Ti2GeTc3O12 (space group I41md) by r²SCAN+U → bulk modulus B 243 GPa
intermetallic Fe9Ni2Pt5 (space group P4/mmm, #123) by r2SCAN → volume per atom 13.1 A^3/atom
As16O41 (space group P1, #1) by r2SCAN → ΔEf -1.14 eV atom⁻¹
AlAsF8 (space group C2/m, #12) by the RPA on formation and cohesion (on r²SCAN's orbitals) → E_coh (RPA) 4.00 eV atom⁻¹
AlVSiBO6 (space group C2) by r²SCAN+U → maximum atomic magnetic moment μ_max 2.29 μB, spontaneous magnetization 0.00 T, energy of the lowest non-ferromagnetic order relative to the ferromagnetic state -6.5 meV per magnetic atom
Zr4C3 (space group P4122) by r2SCAN → volume per atom 15.1 A^3/atom
dizirconium carbide (space group P-3m1, #164) by r2SCAN → maximum atomic magnetic moment μ_max 0.08 μB, spontaneous magnetization 0.00 T, magnitude of the spin polarisation P at the Fermi energy 0.00 %, energy of the lowest non-ferromagnetic order relative to the ferromagnetic state -13.1 meV per magnetic atom
TiWO5 (titanium tungsten oxide) (space group P-1, #2) by r²SCAN+rVV10 → calculated energy gap 2.05 eV
Be2Mg3SiON4 (space group P3m1, #156) by r2SCAN → net spin moment 0.00 μB/atom
fergusonite yttrium niobate by r2SCAN → volume per atom 12.3 A^3/atom [experiment: volume 12.36 Å³/atom (diffraction)]
Ni3Bi2S2 (nickel bismuth sulfide) (space group C2/m, #12) by r2SCAN → bulk modulus B 67 GPa
Hf5B2 (hafnium boride) (space group Cmmm, #65) by r2SCAN → net spin moment 0.00 μB/atom
RuPd3P5 (ruthenium palladium phosphide) (space group C2/c, #15), without spin polarization by r²SCAN+rVV10 → volume per atom 15.8 A^3/atom
YCF7 (space group P21, #4) by r²SCAN+rVV10 → calculated energy gap 8.13 eV
PtSmGeBr7 (space group C2/m, #12) by r²SCAN+rVV10 → volume per atom 30.1 A^3/atom
Ni3AuH (nickel gold hydride) (space group Pm-3m, #221), double counting: fixed, bands: pbesol, kelvin: 600 by PBEsol+DMFT at 600 K with a fixed double counting → spectral weight on magnetic ions normalised to the total at the poorer edge of the DMFT energy gap, assigned 0 if there is no gap or a broad band sets it 0.00 %